Computed values

At the PET-OMAD-S (machine-learned potential) level, hcp Lu (+2% [0001] uniaxial strain) (remark: without LO-TO splitting) shows an ω_max(Γ) of 104 1/cm.
According to r2SCAN, NbZrN2 in #187 has a bulk resistivity at room temperature of 34 μΩ cm.
Experiment gives unstrained Pt (Fm-3m) a plasma energy of 5.15 eV (Drude fit by eye to infrared optical constants). Experiment gives unstrained Pt (fcc, Fm-3m) a plasma energy of 5.15 eV (optical). At the r2SCAN level, Pt in #225 ((001) plane strained biaxially by -1.5%) shows a DOS within ~0.2 eV of EF of 1.706 states/eV per atom, a mean carrier speed at the Fermi energy of 4.326 10⁵ m/s, a ħω_p (directional average) of 9.019 eV, a Drude ħω_p (ab-plane component) of 9.048 eV, an intraband plasma energy for polarisation parallel to the c axis of 8.960 eV and a direction-averaged ρλ of 3.611 10⁻¹⁶ Ω m².
According to PBEsol on HSE06 bands + spin-orbit coupling, ScGaAl2N4 in #111 ((001) plane strained biaxially by +2.4%) has a μn (directional avg., T = 300 K) of 793.3 cm²/(V s), a mean electron mobility in the plane of strain at 300 K of 763.6 cm²/(V s) and an electron mobility μe normal to the strain plane at 300 K of 852.6 cm²/(V s).
At the PET-MAD-S 1.6 (machine-learned potential) level, AlTaC2 in #166 shows a Hill shear modulus of 171.0 GPa, a polycrystalline Young's modulus (Hill) of 418.5 GPa, a C11 of 523.3 GPa, a C12 of 121.7 GPa, a C13 of 111.5 GPa and a C33 of 534.9 GPa.
According to PBEsol, nickeline (NiAs) in #194 (at 10 gigapascals) has a volume change of -5.561 %.
According to PBE, LiO3Br in R3m has an atomic volume of 17 Å3/atom.
At the PW91 level, Mo3Al5 in P4/mmm shows a DOS within ~0.2 eV of EF of 0.684 states/eV per atom.